PET-OMAD-S (machine-learned potential) gives Tl3InP2Bi2 [C2] a volume of 32.4 Å³ per atom.
DFT-PBEsol predicts that NbTiGeSi3 [C2] has a volume of 14.5 Å³ per atom.
r2SCAN+D3(BJ) predicts that Sb$_{2}$Se$_{2}$S [C2/m, #12] has a volume of 26.1 Å³ per atom.
DFT-HSE06 predicts that B$_{2}$NSb [R3m, #160] has a volume of 11.9 Å³ per atom.
AM05 gives the nickel oxide NiO [P4$_{2}$/mmc, #131] a volume of 9.6 Å³ per atom. As measured, NiO (Fm-3m) has a volume of 9.08 Å³/atom (diffraction).
PET-OMAD-S (machine-learned potential) predicts that KSbO2 [C2/c] has a volume of 18.5 Å³ per atom.
PET-MAD-S 1.6 (machine-learned potential) predicts that Mo2Al3 [P4/m] has a volume of 15.1 Å³ per atom.
DFT-r2SCAN predicts that ordered Zn$_{0.75}$Cd$_{0.25}$S [P$\bar{4}$3m, #215] has a volume of 20.9 Å³ per atom.
HISS gives TiAg$_{2}$ intermetallic [P6/mmm, #191] a volume of 17.1 Å³ per atom.
PET-OMat-S (machine-learned potential) predicts that VAu [P4/nmm] has a volume of 15.7 Å³ per atom.
DFT-r2SCAN gives the sodium terbium oxide NaTbO$_{2}$ [I4$_{1}$/amd, #141] a volume of 13.8 Å³ per atom.
SevenNet-l3i5 (machine-learned potential) gives ReO3-type WO$_{3}$ ((111)-plane biaxial strain: +3.6%) a volume of 14.8 Å³ per atom. When unstrained WO3 (P21/c) is measured, the volume is 13.24 Å³/atom (diffraction).
DFT (LDA) predicts that the indium oxide In$_{2}$O$_{3}$ [R$\bar{3}$, #148] has a volume of 13.3 Å³ per atom. When In2O3 (R-3c) is measured, the volume is 12.61 Å³/atom (diffraction).
AM05 gives In4P3Bi [P-43m] a volume of 28.4 Å³ per atom.
DFT-PBEsol gives BaPbHfZrO$_{6}$ [Cm, #8] a volume of 14.4 Å³ per atom.
PET-OMat-S+D3(BJ) (machine-learned potential) gives ordered Rb<sub>0.5</sub>K<sub>0.5</sub>SbS<sub>2</sub> [C2] (+1.6% equibiaxial strain in (001)) a volume of 30.8 Å³ per atom.
BEEF-vdW predicts that ordered In$_{0.5}$Ga$_{0.5}$Te [I4/mcm, #140] (uniaxial strain ∥ [100]: -1%) has a volume of 32.6 Å³ per atom.
DFT-PBEsol gives LaZrSbO$_{6}$ [P312, #149] a volume of 14.4 Å³ per atom.
PET-OMat-S (machine-learned potential) gives the cadmium platinum tin oxide CdPtSn$_{2}$O$_{6}$ [Cmmm, #65] (at 3 gigapascals) a volume of 12.9 Å³ per atom.
r2SCAN0 gives SrAg2GeS4 [I222] a volume of 22.5 Å³ per atom.
DFT-HSE06 predicts that ScZrSi$_{2}$As$_{2}$ [P4mm, #99] has a volume of 18.1 Å³ per atom.
MS0 gives CaZrCu$_{2}$ intermetallic [P4/mmm, #123] a volume of 19.7 Å³ per atom.
DFT-HSE06 predicts that Na$_{2}$BaSrBi$_{2}$ intermetallic [P$\bar{4}$m2, #115] has a volume of 41.0 Å³ per atom.
DFT-r2SCAN predicts that ordered Al$_{0.5}$In$_{1.5}$S$_{3}$ [Cm, #8] has a volume of 29.0 Å³ per atom.